First-principles data

| formula | space group | system | functional | bulk elastic modulus [GPa] | measured |
|---|---|---|---|---|---|
| YbCuAs | P63/mmc | - | r2SCAN | 78 | - |
| CsSiPTe | P-1 | - | r2SCAN+rVV10 | 16 | - |
| LiTbW2O8 | P1 | - | r2SCAN | 76 | - |
| Na2NiF5 | P4/m | - | r2SCAN+U | 26 | - |
| trigonal B2Cs3O12Ta3 | P31m, trigonal | - | r2SCAN | 117 | - |
| BaZn3S4 | I-4m2 | - | r2SCAN | 68 | - |
| rhombohedral barium fluorosilicate (BaSiF6) | R-3m, rhombohedral | - | r2SCAN+rVV10 | 68 | - |
| Ag7Sn | P-6m2 | - | r2SCAN | 96 | - |
| orthorhombic iron cobalt beryllium boride Fe2Co2BeB4 | Immm, orthorhombic | - | r2SCAN | 222 | - |
| PbHgO3 | R-3c | - | r2SCAN | 134 | - |
| rock-salt cesium chloride | - | - | r2SCAN+rVV10 | 16 | CsCl (Pm-3m): bulk modulus 17.1 GPa (isothermal, static compression) |
| LuFe2B2 | I4/mmm | no spin | r2SCAN | 117 | - |
| trigonal zinc nickel fluoride ZnNiF6 | P312, trigonal | - | r2SCAN+U | 85 | - |
| monoclinic Na2O20PSi2Sr2Ti4V | C2, monoclinic | - | r2SCAN | 105 | - |
| cubic scandium fluoride (ScF3) | Pm-3m, cubic | - | r2SCAN | 99 | bulk modulus 61 GPa (290 K, neutron powder diffraction) |
| trirutile lithium hexafluorotitanate | - | - | r2SCAN | 57 | - |